crystal; symmetry; case; measured; method; remark; result
Co2V2Zr; No. 139; -; -; DFT (PBEsol); -; "density 7.244 g/cm³; mean distance to the nearest neighbour 2.401 Å; lattice constant a 3.806 Å; lattice constant c 9.841 Å; mean distance from the V site to its 5 nearest neighbours 2.304 Å"
Br2CdHgI2; No. 115; (001)-plane biaxial strain: +3%, cell clamped out of plane; -; PBE+D3(BJ); -; lowest optical phonon at the zone centre (negative if imaginary) 17.18 cm⁻¹
GeO4Zr; No. 119; -; -; r²SCAN+rVV10; -; lowest optical phonon at the zone centre (negative if imaginary) 165.2 cm⁻¹
AlN; Fm-3m; -; AlN (hexagonal, P63mc): band gap 6.0 eV; GW (G0W0@PBE); -; calculated band gap 6.1 eV
O2Si; No. 179; +0.75% uniaxial strain parallel to [0001]; "unstrained O2Si (phase not stated): size of the birefringence 0.009; unstrained O2Si (α-quartz, P3121): electronic permittivity 2.4, refractive index 1.5442 (at 589.2 nm)"; DFT (PBEsol); -; "lowest optical phonon at the zone centre (negative if imaginary) -47.59 cm⁻¹; mean electronic relative permittivity 2.006; long-wavelength refractive index (mean over directions) 1.416; birefringence (extraordinary less ordinary index) 0.008"
AuBiBr6Cs2; No. 123; P = 2 GPa; -; DFT (PBEsol); -; "lattice constant a 5.493 Å; lattice constant c 11.10 Å; density 5.705 g/cm³; mean distance to the nearest neighbour 2.929 Å; shortest distance from Au to its first shell of neighbours 2.747 Å; longest distance from Au to its first shell of neighbours 2.748 Å"
CuHfO4Pb; No. 107; constrained to the BaCuHfO4 lattice; -; DFT (PBEsol); -; density of states within about 0.2 eV of the Fermi level 0.118 states/eV per atom
AlAsGa3P3; No. 8; +1% equibiaxial strain in (001); -; HSE06@PBE; -; calculated smallest direct gap 1.988 eV
Mg5S3Se2; R3m; -; -; DFT (PBEsol); -; electron effective mass 0.22 m_e
TiNbW2S4Se4; P-6m2; -; -; DFT-LDA; -; density of states within about 0.4 eV of the Fermi level 0.433 states/eV per atom
ClNPt2; No. 115; -; -; DFT (r2SCAN); -; "density 11.77 g/cm³; mean distance to the nearest neighbour 2.138 Å; lattice constant a 3.082 Å; lattice constant c 6.532 Å; mean distance from the Cl site to its 4 nearest neighbours 2.494 Å"
Ag3InO2; No. 64; (100)-plane biaxial strain: -1.5%, cell clamped out of plane; -; PET-OMat-S (machine-learned potential); doubtful: it relaxed to a cell whose proportions differ from the given one's by over 8%; "energy relative to the unstrained cell 3.463 meV/atom; mean in-plane stress, positive in tension -1.882 GPa"
MoNb2S6; -; two-dimensional crystal; -; DFT (PBEsol); -; "mean distance to the nearest neighbour 2.425 Å; height between the outermost atoms 3.147 Å; lattice constant a 3.247 Å; lattice constant b 16.89 Å; mean distance from the Nb site to its 6 nearest neighbours 2.449 Å"
Cd3PbSe2Te2; No. 8; -; -; DFT (PBEsol); -; hole mass (harmonic mean over directions) 0.513 m_e
pyrite-type RuS2; Pa-3; at 9 GPa; RuS2 (Pa-3) at ambient pressure: volume 14.72 Å³/atom (diffraction); DFT (PBEsol); -; volume 14 Å³/atom
GeHfSi; No. 43; P = 1.5 GPa; -; CHGNet 0.3.0 (machine-learned potential); -; volume 17 Å³/atom